First-principles data

According to MACE-MPA-0 (machine-learned potential), Ca₂HfO₆Ta (R3) has a wavenumber of the lowest-lying optical phonon at the Brillouin zone centre (negative if imaginary) of 147.8 cm-1.
According to DFT (r2SCAN), O₂Si (P2₁/c) has a volume per atom of 12 A^3/atom. In the lab, O2Si (P3121) shows a volume of 12.62 Å³/atom (diffraction).
According to revTPSS, Mn₂Pt₃ (I4/mmm) (remark: not the ground state) has an electronic DOS in a window of about ±0.2 eV centered on the Fermi energy of 0.578 states/eV per atom, a spin polarization near the Fermi level of 25.43 % and a largest on-site spin moment of 3.803 μB.
According to rev-vdW-DF2, HfS₆TaZr (P3m1) has a volume per atom of 21 A^3/atom.